DFT results

With DFT-PBEsol, we obtain for ScZnTlC2 (No. 115) a volume of 16.1 Å³/atom. Calculations on CdPbAs2 (No. 115) (at 2 GPa) with PET-OMAD-S (machine-learned potential) yield a volume of 28.3 Å³/atom. With DFT-r2SCAN, we obtain for 211 MAX phase Nb2CAl a volume of 14.5 Å³/atom. With DFT-PBEsol, we obtain for Ti3MoAl8 (Imm2) (-3% biaxial strain in the (001) plane) a volume of 14.8 Å³/atom. Calculations on NiAuCu2In2 (No. 156) with DFT-PBEsol yield a volume of 15.1 Å³/atom. With DFT-PBE, we obtain for GdAu3Al7 (No. 167) a volume of 18.3 Å³/atom. In the lab, it shows a volume of 17.76 Å³/atom (diffraction). With PET-OMAD-S (machine-learned potential), we obtain for PdIr3GeSi (Pmma) (at 6 GPa) a volume of 13.8 Å³/atom. Calculations on BaPbSn2O6 (Amm2) (+1% biaxial strain in the (001) plane) with PET-OMAD-S+D3(BJ) (machine-learned potential) yield a volume of 13.8 Å³/atom. With r²SCAN+D3(BJ), we obtain for Rb2CaH2Cl2 (No. 123) a volume of 28.2 Å³/atom. Calculations on Y2InGaO6 (No. 146) (at 16 GPa) with DFT (LDA) yield a volume of 11.4 Å³/atom. Calculations on WMoN2 (No. 44) with MACE-MPA-0 (machine-learned potential) yield a volume of 9.9 Å³/atom. With CHGNet 0.3.0 (machine-learned potential), we obtain for Sr2MnO4 (I4/mmm) a volume of 13.4 Å³/atom. In experiments on it, the volume is 12.80 Å³/atom (diffraction). Calculations on Hf2Ta3NbC6 (No. 6) (-2% biaxial strain in the (001) plane) with MACE-MPA-0 (machine-learned potential) yield a volume of 11.3 Å³/atom. Calculations on AlB2As3 (No. 42) with DFT (LDA) yield a volume of 20.4 Å³/atom. Calculations on cubic ZrO2 (No. 225) (at 6 GPa) with DFT-r2SCAN yield a volume of 10.8 Å³/atom. In experiments on ZrO2 (Fm-3m) at ambient pressure, the volume is 10.99 Å³/atom (diffraction). Calculations on PbSiGe2 (No. 25) (+4.5% uniaxial strain along [100]) with rev-vdW-DF2 yield a volume of 27.7 Å³/atom.